| compound | symmetry | case | functional | remark | result | measured |
|---|---|---|---|---|---|---|
| GaAlSe3 | Cmc21 | - | HSE06+D3(BJ) | - | computed Eg (direct) 2.755 eV | - |
| tetragonal WPtNi6 | P4/mmm, No. 123 | - | EAM (force field) | - | G_VRH 55.56 GPa; aggregate Young's modulus Y (VRH) 153.3 GPa; C11 224.5 GPa; C12 204.2 GPa; C13 201.8 GPa; C33 254.0 GPa | - |
| hexagonal CsGeSb | P6_3mc, No. 186 | - | MACE-MPA-0 (machine-learned potential) | - | formation energy -0.25 eV atom⁻¹ | - |
| tetragonal CO2 | P4_2/mnm, No. 136 | at p = 2 GPa | SevenNet-l3i5+D3(BJ) (machine-learned potential) | - | min. optical phonon freq. at Γ (imag. as negative) 91.10 cm^-1 | - |
| cubic NaTaO3 | Pm-3m, No. 221 | same cell size and shape as NaUO3 | PBEsol | doubtful | harmonic mean of the directional hole effective masses 1.753 m_e | - |
| Zr3O | P6322 | -1% biaxial strain in the (0001) plane | optB86b-vdW | - | density of states within about 0.2 eV of the Fermi energy 0.722 states/eV per atom | - |
| trigonal PbNb2S6 | P-31m, No. 162 | same cell size and shape as PbRu2S6 | PBEsol | - | density of states within about 0.2 eV of the Fermi energy 0.590 states/eV per atom | - |
| YRu3B2 | P6/mmm | - | PBEsol+SOC | - | computed band-gap energy 0.00 eV | band gap = 0 eV (a metal, no gap) |
| hexagonal Y3PdIn5 | P-62m, No. 189 | uniaxially strained by -0.75% along [1-100] | HSE06 | - | computed band-gap energy 0.00 eV | - |
| URhAl | P-62m | +0.75% uniaxial strain along [0001] | PBEsol | - | cell volume per atom 17.9 Å³ per atom | unstrained URhAl (P-62m): volume = 18.79 Å³/atom (diffraction) |
| orthorhombic TaNi2B4 | Immm, No. 71 | - | r2SCAN | - | density of states within about 0.2 eV of the Fermi energy 0.368 states/eV per atom; G_VRH 145.8 GPa; aggregate Young's modulus Y (VRH) 373.5 GPa; isotropic Poisson ratio (VRH) 0.281; longitudinal sound velocity vl (polycrystalline) 7.118 km s⁻¹; vt (polycrystal) 3.927 km s⁻¹ | - |
| tetragonal CsMg4PAs2 | P4/mmm, No. 123 | - | DD-r²SCANH | - | computed Eg (direct) 2.192 eV | - |
| trigonal PdAu3Sb6 | P3m1, No. 156 | - | rVV10 | doubtful: it includes the strain energy of another functional's geometry | formation energy 0.02 eV atom⁻¹ | - |
| monoclinic MoAu4 | C2/m, No. 12 | - | PBEsol | - | cell volume per atom 16.7 Å³ per atom | - |
| tetragonal USn3 | P4/mmm, No. 123 | +4.5% biaxial strain parallel to (110) | PBEsol | - | net spin moment 0.00 μB/atom | - |
| tetragonal La4Al2O | I4/mmm, No. 139 | - | r2SCAN | - | cell volume per atom 28.9 Å³ per atom | - |